Compound & Space group & Case & observed & Functional & Computed smallest direct gap [eV] \\
\hline
C6H6BFO2 & P21/c, monoclinic & - & - & HSE06+D3 & 5.001 \\
Ag3PTe2S2 & Pc, monoclinic & - & - & MS-B86bl & 1.179 \\
Zn2SSe & R3m & - & - & r²SCAN+D3(BJ) & 2.095 \\
ruthenium(VIII) oxide & C2/c, monoclinic & pressure: 1.5 GPa & - & HSE06+D3 & 3.806 \\
strontium dioxide & C2/c, monoclinic & +1.5% [010]/[001] shear strain & - & r2SCAN & 3.851 \\
RbTlCu2H4 & F-43m, cubic & in the RbKCu2H4 lattice & - & SCAN & 1.535 \\
cadmium(II) telluride & Pnma, orthorhombic & - & CdTe (F-43m): band gap 1.51 eV (single crystal, 300 K, optical absorption) & B3PW91 & 2.001 \\
C14H16N2S6 & P-1 & at 4 GPa & - & HISS & 1.977 \\
C5H4N2O3S2 & P-1, triclinic & biaxially strained by -3.6% in the (001) plane, cell otherwise fixed & - & CAM-B3LYP & 6.089 \\
K3NaAu2As2 & Pm, monoclinic & pressure: 8 GPa & - & HSE06 & 1.421 \\
GaB4AsSb4 & R3m, rhombohedral & - & - & HSE06 & 1.886 \\
Li3NbO4 & I-42m & on the lattice of Li3VO4 & - & DD-r²SCANH & 8.588 \\